| Compound | Space group | System | Functional | Result | observed |
|---|---|---|---|---|---|
| CsAlAs2S5 | C2 | - | HSE06 | calculated least direct gap 3.51 eV | - |
| Mn8Al9Si7 | P4mm | - | PBEsol+DMFT at 600 K with a fixed double counting, paramagnetic | paramagnet's gap by DMFT 0.0 eV; mass enhancement by DMFT 2.0; electronic heat capacity coefficient γ by DMFT, per formula unit 30.5 mJ/(mol K²); largest instantaneous local moment along one axis by DMFT 2.07 μB; paramagnet's largest lasting local moment along one axis by DMFT 1.0 μB | - |
| La₅Pt₂Pb | I4/mcm, no. 140 | - | PBE | density 8.82 g/cm³; energy above competing phases 5 meV/atom; cohesive energy 5.20 eV/atom; states at Fermi level 1.00 per eV per atom | - |
| HfCoGe | Pnma, no. 62 | - | PBE | formation energy -0.66 eV per atom | - |
| KFeO₂ | I4̄2d, no. 122 | - | HSE06 | net magnetic moment 0.00 μB per atom | - |
| rhombohedral LaGaO₃ | - | compare: mixture | PBEsol | volume in PBEsol 11.69 Å³ per atom; formation energy in PBEsol -2.768 eV per atom | volume = 11.91 Å³/atom (diffraction) |
| KMgAlP₂ | Cccm, no. 66 | - | LAK | formation energy -0.80 eV per atom | - |
| NaBa₂LaSi₂O₈ | P3̄m1, no. 164 | - | HSE06 | formation energy -3.01 eV per atom | - |
| EuB2O3F2 | P321 | - | r2SCAN+rVV10 | formation energy -3.16 eV per atom | - |
| MnVF₆ | Imma, no. 74 | - | r2SCAN+U | largest atomic moment 3.82 μB; magnetisation 0.49 T; size of the spin polarisation at Fermi level 100 %; lead of parallel spins over the best other order 7.1 meV per magnetic atom | - |
| La₃SbO₃F₃ | R3m, no. 160 | - | r2SCAN+rVV10 | density 5.98 g/cm³; energy above competing phases 41 meV/atom; cohesive energy 6.41 eV/atom | - |
| TlAu4I5 | Cmm2 | - | HSE06 | calculated band gap 1.73 eV | - |
| cubic YSn₃ | - | - | r²SCAN | net magnetic moment 0.00 μB per atom | - |
| LiScSi₂O₆ clinopyroxene | P2₁/c, no. 14 | - | r²SCAN | density 3.08 g/cm³; energy above competing phases -5 meV/atom; cohesive energy 6.37 eV/atom | - |
| Pb₂SiO₄ | P2₁, no. 4 | - | PBE | formation energy -1.84 eV per atom | Pb2SiO4 (phase not stated): formation enthalpy = -1363.1 kJ/mol (298 K) |
| BaSr₄O₅ | R3̄m, no. 166 | - | HSEsol | calculated least direct gap 4.12 eV; density 5.44 g/cm³; energy above competing phases 14 meV/atom | - |
| SrCaNCl | P2₁/m, no. 11 | - | HSE06 | calculated least direct gap 3.15 eV | - |
| (SOCl2)(PO2Cl3) | P1 | - | r2SCAN+rVV10 | net magnetic moment 0.00 μB per atom | - |
| W₃Re₃Be₂Si | P6̄2m, no. 189 | - | r²SCAN | net magnetic moment 0.00 μB per atom | - |
| ErYN2 | R-3m | - | r2SCAN+rVV10 | formation energy -2.09 eV per atom | - |
| MnPdCl6 | P-31c | - | r2SCAN+U+rVV10 | volume 23.4 Å³ per atom | - |
| Sr(OH)Cl·2H₂O | Cm, no. 8 | - | r2SCAN+rVV10 | formation energy -1.56 eV per atom | - |
| SnI₂F₂ | R3, no. 146 | - | HSE06 | calculated band gap 1.42 eV | - |
| CsCoCl₃ | P6₃/mmc, no. 194 | - | PBE | volume 28.2 Å³ per atom | volume = 27.09 Å³/atom (diffraction) |